First-principles data

At the DFT (PBEsol) level, TiTaAlC in P-3m1 (+1.5% biaxial strain in the (0001) plane) shows a cell parameter a of 3.104 Å, a c-axis length of 13.64 Å, a ρ_calc of 7.817 g/cc, a mean nearest-neighbour distance of 2.322 Å, a distance from tantalum to the closest atom in its first coordination shell of 2.172 Å and a distance from tantalum to the furthest atom in its first coordination sphere of 2.172 Å.
According to DFT (PBE), a sheet of NbSnS4 has a DOS within ~0.2 eV of EF of 0.457 states/eV per atom.
According to PET-OMat-S (machine-learned potential), wurtzite indium antimonide in P63mc (remark: without LO-TO splitting) has a top zone-centre optical mode of 163 cm-1. Measurements on InSb (F-43m) find a highest zone-centre phonon of 179.5 cm⁻¹ (300 K, THz-TDS and far-FTIR reflectivity).
At the DFT (PBEsol) level, ordered AlAs0.5Sb0.5 in P3m1 (-3% biaxial strain in the (0001) plane, other dimensions held) (remark: without LO-TO splitting) shows a top zone-centre optical mode of 391 cm-1.
At the DFT-LDA level, In2GaSe3 in C2/m shows an enthalpy of formation of -0.47 eV atom⁻¹.
At the DFT (PBEsol) level, Ga5AlN6 in P3m1 shows a cell parameter a of 3.170 Å, a c-axis length of 15.46 Å, a ρ_calc of 5.673 g/cc, a mean nearest-neighbour distance of 1.931 Å, a distance from nitrogen to the closest atom in its first coordination shell of 1.896 Å and a distance from nitrogen to the furthest atom in its first coordination sphere of 1.958 Å.
At the DFT (PBEsol) level, VNiSi in F-43m (+3.38% shear strain between [001] and [110]) shows a mean nearest-neighbour distance of 2.325 Å, a distance from silicon to the closest atom in its first coordination shell of 2.324 Å and a distance from silicon to the furthest atom in its first coordination sphere of 2.371 Å.
According to DFT (PBEsol), Si2CGe in R3m has a cell parameter a of 3.349 Å, a c-axis length of 18.24 Å, a ρ_calc of 3.960 g/cc and a mean nearest-neighbour distance of 2.031 Å.
At the SevenNet-0 (machine-learned potential) level, Au3Ag4In5 in Cm (-2.25% biaxial strain in the (010) plane, other dimensions held) shows a strain energy of 9.878 meV/atom and an avg. in-plane stress (+ = tension) of -3.599 GPa.
At the DFT (PBEsol) level, Lu2MoN2O2 in P-6m2 (remark: doubtful) shows a spin polarization near EF of 6.16 %.
At the PET-OMat-S (machine-learned potential) level, NiMo3 in R-3m shows a volume of 14.7 Å^3/atom.
According to r2SCAN meta-GGA, Zr3Si5C8 in P3m1 (+2% uniaxial strain along [0001]) has an electron effective mass m* of 0.86 m_e.
According to PET-OMAD-S (machine-learned potential), Ti2HfCN2 in P3m1 (+2% uniaxial strain along [0001]) has a volume of 10.3 Å^3/atom.
At the HSE06@PBE level, a two-dimensional structure of Hf3S4Se2 shows a calculated E_gap of 1.64 eV.
At the DFT (PBE) level, TiN in Fm-3m (on the lattice of HfN) (remark: without LO-TO splitting) shows a top zone-centre optical mode of 283 cm-1.
At the DFT (PBEsol) level, Hf2GeSiO8 in I-4 shows a volume of 9.9 Å^3/atom.
According to SCAN, Ba2ZrGeO6 in I4/mmm (on the lattice of Ba2ZrPbO6) has a calculated Eg^dir of 2.900 eV.
According to GFN1-xTB (tight binding), gallium nitride (+3.6% biaxial strain in the (0001) plane) has a strain energy of 20.81 meV/atom and an avg. in-plane stress (+ = tension) of 6.675 GPa.
At the DFT (PBEsol) level, CdHgZn2S4 in P3m1 (P3m1 order with 10% unlike pairs) shows an enthalpy of formation of -0.58 eV atom⁻¹.
According to r2SCAN meta-GGA, Ir2CrO6 in P42/mnm has a calculated Eg sampled on the k-grid (possibly larger than the full-zone gap, set to 0 when less than 0.1 eV) of 0.00 eV.
At the DFT (PBE) level, Re2Cr in P-3m1 shows a DOS within ~0.2 eV of EF of 1.110 states/eV per atom.
At the DFT (PBE) level, Ba2ZrSnO6 in P4/mmm shows a cell parameter a of 4.213 Å, a c-axis length of 8.356 Å, a ρ_calc of 6.500 g/cc, a mean nearest-neighbour distance of 2.264 Å, a distance from tin to the closest atom in its first coordination shell of 2.071 Å and a distance from tin to the furthest atom in its first coordination sphere of 2.107 Å.
At the rigid-ion Morse (force field) level, Ca2ZnO3 in Immm shows a G_Hill of 65.41 GPa and an aggregate Young's modulus Y (VRH) of 167.7 GPa.
At the DFT (PBEsol) level, Al2B2N3Sb in P3m1 (at 20 GPa) shows a DOS within ~0.2 eV of EF of 0.143 states/eV per atom.